{"compound": "Li₂CoRhO₄", "space_group": "C2/m", "system": "-0.5% equibiaxial strain in (100)", "method": "SCAN", "remark": "doubtful: it includes the strain energy of another functional's geometry", "energy relative to the unstrained cell [meV/atom]": -2.149}
{"compound": "Bi₃SbTe₆", "space_group": "R3m", "system": "+1% equibiaxial strain in (0001)", "method": "MACE-MPA-0+D3(BJ) (machine-learned potential)", "volume [Å³/atom]": 33.5}
{"compound": "Ru2Ir5Co5", "space_group": "P3m1", "system": "+1% biaxial strain in the (10-10) plane", "method": "PBEsol", "volume [Å³/atom]": 12.8}
{"compound": "In5AlSb6", "space_group": "Cm", "method": "r²SCAN", "lattice constant a [Å]": 19.97, "lattice constant b [Å]": 4.593, "lattice constant c [Å]": 9.189, "density [g/cm³]": 5.391, "mean distance to the nearest neighbour [Å]": 2.782, "β of the conventional cell [°]": 103.3}
{"compound": "Mn₂SeSO₈", "space_group": "Amm2", "system": "+2% (001) biaxial strain, out-of-plane dimension fixed", "method": "PBE", "magnetic moment [μB/atom]": 0.83}
{"compound": "ordered Sc₀.₈Al₀.₂N", "space_group": "R3̄m", "system": "+1.2% equibiaxial strain in (0001)", "method": "PBEsol", "energy relative to the unstrained cell [meV/atom]": 4.678, "mean in-plane stress, positive in tension [GPa]": 5.929}
{"compound": "ordered Ba₀.₅Ca₀.₅TiO₃", "space_group": "P4/mmm", "system": "+4.5% (110) biaxial strain, out-of-plane dimension fixed", "method": "PBE", "energy relative to the unstrained cell [meV/atom]": 54.28, "mean in-plane stress, positive in tension [GPa]": 14.39}
{"compound": "TiAl3", "space_group": "P4/mmm", "method": "PBEsol", "volume [Å³/atom]": 16.1}
{"compound": "LaCo2B2", "space_group": "I4/mmm", "lab value": "a = 3.616 Å (298 K)", "method": "PBEsol", "density [g/cm³]": 7.183, "mean distance to the nearest neighbour [Å]": 2.187, "lattice constant a [Å]": 3.565, "lattice constant c [Å]": 10.13, "mean distance from the B site to its 4 nearest neighbours [Å]": 1.977}
{"compound": "PbZrO₃", "space_group": "Pm3̄m", "system": "at 5 GPa", "lab value": "PbZrO3 (Pbam) at ambient pressure: volume 14.27 Å³/atom (100 K, diffraction)", "method": "r²SCAN", "volume [Å³/atom]": 14.0}
{"compound": "L10 NiCu", "system": "-2.4% equibiaxial strain in (001)", "method": "PBEsol", "remark": "doubtful", "density of states within about 0.2 eV of the Fermi level [states/eV per atom]": 1.058}
{"compound": "B2 RuAl", "method": "PBE", "remark": "without LO-TO splitting", "highest zone-center phonon [cm-1]": 309}